Calculated properties

MEAM (force field) run on L12 Ni3Pt, (1 1 1)-oriented surface, film 8.4 angstroms in thickness finished: surface energy = 1.6 J/m²
PBE run on Hf3Zr [P-6m2], (11-20) surface, 4.8 Å film finished: work function = 3.4 eV
HSE06@PBE run on hexagonal germanium(IV) oxide, (0001)-oriented surface, film 9.6 angstroms in thickness finished: theoretical smallest direct gap = 5.336 eV [experiment: bulk GeO2 (hexagonal, quartz type, P3121): band gap 6.6 eV]
PBEsol run on AsCa2Cl [P3m1], neutral v_{Cl}, 36 atoms per supercell finished: net spin moment of the cell = 1 μB, largest spin moment on one atom = 0.027 μB
r2SCAN run on GaGeSbTe4 [R3m], 2D sheet, layer count 1 (remark: doubtful) finished: density of states within about 0.2 eV of the Fermi level = 0.582 states/eV per atom
r2SCAN+SOC run on BF4InTe [F-43m], (1 1 0)-oriented surface, film 5.4 angstroms in thickness (remark: doubtful: it includes the strain energy of another functional's geometry) finished: surface energy = -0.3 J/m²
PBE+D3(BJ) run on BiSbSe2Te [R3m] finished: bulk modulus = 40 GPa [experiment: BiSbSe2Te (alloy, R-3m): bulk modulus 46.5 GPa (high-pressure X-ray diffraction)]
PBE run on Al3As4Ga [Pm-3m] finished: density = 4.942 g/cm³, mean distance to the nearest neighbour = 2.664 Å, lattice constant a = 5.329 Å, mean distance from Al to its 6 nearest neighbours = 2.664 Å, mean distance from Ga to its 6 nearest neighbours = 2.664 Å
r2SCAN run on Mg4O5Zn, slab model of the (100) surface, approx. thickness: 13 Å, orientation: {211} (parent cubic basis) finished: ionization potential = 4.4 eV
PBE+D3(BJ) run on Hf2Sn2Se3S5 [P1], N substituting for S (site 1 of 5), 1 in 10 (remark: doubtful) finished: substitution energy = 1.7 eV
LDA run on AlNi2Ti [Fm-3m], (1 1 0)-oriented surface, film 6.3 angstroms in thickness finished: theoretical band gap = 0.0 eV [experiment: bulk AlNi2Ti (Heusler, Fm-3m): band gap 0 eV (a metal, no gap)]
r2SCAN+D4 run on Cd5S3Se3Zn [P3m1], neutral v_{S} (site 1 of 3), supercell size: 48 atoms, reference: pure elements finished: formation energy = 3.1 eV
LAK run on Pt2S7SeSn2 [Cm] finished: theoretical band gap = 1.4 eV
PBEsol run on TaSiC2 [P3m1] finished: density of states within about 0.4 eV of the Fermi level = 0.400 states/eV per atom
PBEsol run on Na2Li2TeSe [R3m], neutral Na vacancy (next to 6 Li, 3 Se and 1 Te), 24-atom cell (remark: doubtful: the moment doesn't fit the electron count, so bands are partly filled on this k-mesh) finished: net spin moment of the cell = 0.546 μB, largest spin moment on one atom = 0.093 μB
PBE+D3 run on Sb2SeTe2 [R3m], Ge substituting for Sb (next to 3 Se and 3 Te), 1 in 14 finished: theoretical widest gap near the Fermi level = 0.286 eV, theoretical gap between filled and empty levels = 0.000 eV [experiment: undoped Sb2SeTe2 (alloy, R-3m): band gap 0.42 eV (98 K, FTIR)]